Computed values

According to PET-OMAD-S (machine-learned potential), AlGa3SbP3 [R3m] (remark: without LO-TO splitting) has a highest optical phonon frequency at Γ of 398 cm-1.

According to HSEsol, orthorhombic O6 Pb2 Sc1 Ta1 [Amm2, orthorhombic] (+4.5% isotropic strain within the (100) plane) has a calculated Eg (direct) of 3.725 eV.

At the PET-OMat-S (machine-learned potential) level, cubic Fe (elemental iron) [Fm-3m, cubic] shows a mean atomic volume of 10.3 Å³/atom. Experimentally, it has a volume of 11.58 Å³/atom (diffraction).

According to WC, hexagonal Ta1 Ti1 [P-6m2, hexagonal] has a D(E) averaged from about 0.2 eV below to about 0.2 eV above EF of 1.443 states/eV per atom and a Fermi-surface average of vF of 3.293 10⁵ m/s.

According to PET-OMat-S (machine-learned potential), cubic Ba2 O6 Sn1 Ti1 [Fm-3m, cubic] (at p = 8 GPa) has a mean atomic volume of 13.2 Å³/atom.

At the DFT-PBE level, tetragonal Al5 Ga3 N8 [P-4, tetragonal] (-2.4% isotropic strain within the (100) plane) shows a lattice parameter c of 8.699 Å, a mass density of 4.389 g/cc, a mean nearest-neighbour (NN) spacing of 1.901 Å, a shortest center-to-vertex distance in the Al coordination polyhedron of 1.886 Å, a longest center-to-vertex distance in the Al coordination polyhedron of 1.897 Å and a strain perpendicular to the (100) plane of 2.399 %.

At the DFT (LDA) level, monoclinic Si (elemental silicon) [C2/m, monoclinic] shows a transverse acoustic velocity vT in polycrystalline form of 4.956 km s⁻¹ and a θD from the mean sound velocity of 599.4 K. Experimentally, Si (Fd-3m) has a transverse speed of sound of 5.34 km/s. Experimentally, Si (diamond type, Fd-3m) has a Debye temperature of 625 K.

According to DFT-r2SCAN, monoclinic Ge1 Si1 [Cm, monoclinic] (at p = 1.5 GPa) has a softest optical mode frequency at q = 0 (negative if unstable) of 95.67 cm-1.

At the DFT (LDA) level, cubic LaB6 (lanthanum hexaboride) [Pm-3m, cubic] (at p = 8 GPa) (remark: without LO-TO splitting) shows a highest optical phonon frequency at Γ of 1364 cm-1. When LaB6 (Pm-3m) at ambient pressure is measured, the highest zone-centre phonon is 1258 cm⁻¹ (single crystal, A1g mode, highest of the Raman-active modes, Raman scattering).

According to PET-OMat-S (machine-learned potential), TaNbMo2P4 [Pmm2] (remark: without LO-TO splitting) has a highest optical phonon frequency at Γ of 408 cm-1.

According to DFT-PBEsol, In3Al3PAs5 [Cm] (-3% uniaxial strain along [001]) has an effective mass of electrons of 0.06 m0.

According to DFT-r2SCAN, monoclinic B1 In1 N2 [Cm, monoclinic] (under uniaxial strain of +3% in the [010] direction) has a strain energy per atom of 14.73 meV/atom and a uniaxial stress σ (positive in tension) of 13.75 GPa.

According to rev-vdW-DF2, tetragonal Cd1 Cl2 F2 K2 [P4/mmm, tetragonal] has an effective mass of electrons of 0.47 m0.

According to DFT-PBE, rhombohedral Cd2 Mg2 Te7 Zn3 [R3m, rhombohedral] has a directional harmonic mean hole mass ⟨1/mh*⟩⁻¹ of 0.254 m0.

At the PBE+D3(BJ) level, hexagonal S4 V1 W1 [P-6m2, hexagonal] shows a lattice parameter along the a axis of 3.149 Å, a lattice parameter c of 11.85 Å, a mass density of 5.924 g/cc, a mean nearest-neighbour (NN) spacing of 2.376 Å, a shortest center-to-vertex distance in the V coordination polyhedron of 2.347 Å and a longest center-to-vertex distance in the V coordination polyhedron of 2.347 Å.

At the DFT-r2SCAN level, La3Rh2 [R-3] shows a lattice parameter along the a axis of 8.974 Å, a lattice parameter c of 17.07 Å, a mass density of 7.815 g/cc and a mean nearest-neighbour (NN) spacing of 2.925 Å.

At the DFT (LDA) level, cubic ZrS2 (zirconium disulphide) [Fm-3m, cubic] shows an E_f of -1.52 eV/atom. As measured, ZrS2 (trigonal, P-3m1) has a formation enthalpy of -569 kJ/mol.

At the HSE03 level, rhombohedral Al2S3 (aluminium sulphide) [R3, rhombohedral] shows a calculated energy band gap of 2.74 eV. Measurements on Al2S3 (α, P61) find a band gap of 4.1 eV (300 K).

According to DFT-PBEsol, monoclinic Fe2 Ga1 N1 [P21, monoclinic] (biaxially strained by +3% in the (010) plane, cell otherwise fixed) has a total magnetic moment per atom of 0.49 μB per atom.

At the PBE+U level, orthorhombic Ba1 In1 Mn4 O7 [Cmc21, orthorhombic] shows a mean atomic volume of 14.6 Å³/atom.

According to r²SCAN+rVV10, monoclinic La2 Ni1 O6 Sn1 [P21/c, monoclinic] (in the ferromagnetic phase) has a mean atomic volume of 12.8 Å³/atom.

At the DFT-PBEsol level, D023 titanium trialuminide shows a D(E) averaged from about 0.2 eV below to about 0.2 eV above EF of 0.351 states/eV per atom.

According to DFT-PBE, monoclinic Ge1 Pt4 Si3 [Pm, monoclinic] (remark: doubtful: it includes the strain energy of another functional's geometry) has an E_f of -0.58 eV/atom.

At the HSE06@PBE level, Zn3HgS2Se2 [Cm] shows a calculated energy band gap of 1.62 eV.

According to DFT-PBEsol, monoclinic N8 Pb1 Si5 [Pm, monoclinic] (remark: doubtful: it includes the strain energy of another functional's geometry) has an E_f of -0.70 eV/atom.

At the DFT-PBEsol level, cubic lead titanium oxide [Pm-3m, cubic] shows a polycrystalline shear modulus in the Voigt-Reuss-Hill approximation of 102.8 GPa, an E_VRH of 262.5 GPa, a c11 of 328.6 GPa, a c12 of 129.5 GPa and a c44 of 105.0 GPa. Measurements on it find a C11 of 234 GPa (cubic paraelectric, 783 K) and a C44 of 62 GPa (cubic paraelectric, 783 K). Measurements on PbTiO3 (P4mm) find a Young's modulus of 81 GPa (298 K).

At the DFT-PBE level, orthorhombic Ge1 W1 Zr1 [Ima2, orthorhombic] (in the unit cell of ZrWSi) shows a calculated energy band gap of 0.00 eV.

At the DFT-r2SCAN level, zinc-blende germanium carbide shows a ΔE relative to Pm of -459.3 meV/atom.

According to DFT-PBEsol, cubic Bi1 Cl6 Cs2 Tl1 [Fm-3m, cubic] has an E_f of -1.46 eV/atom.

At the DFT-PBEsol level, NbZr2CN2 [I4mm] shows a calculated energy band gap of 0.00 eV.

At the DFT-PBE level, trigonal B1 In1 P2 [P3m1, trigonal] shows a mass density of 4.220 g/cc, a mean nearest-neighbour (NN) spacing of 2.183 Å, a lattice parameter along the a axis of 3.681 Å, a lattice parameter c of 18.87 Å and a mean distance d_avg of the 4 nearest atoms from the B site of 2.146 Å.

At the DFT-PBEsol level, monoclinic Al1 In1 N8 Y6 [C2/m, monoclinic] (under uniaxial strain of -0.75% in the [100] direction) shows a lattice parameter along the a axis of 21.51 Å, a lattice parameter b of 3.389 Å, a lattice parameter c of 5.850 Å, a mass density of 6.152 g/cc, a mean nearest-neighbour (NN) spacing of 2.321 Å and a shortest center-to-vertex distance in the Al coordination polyhedron of 2.179 Å.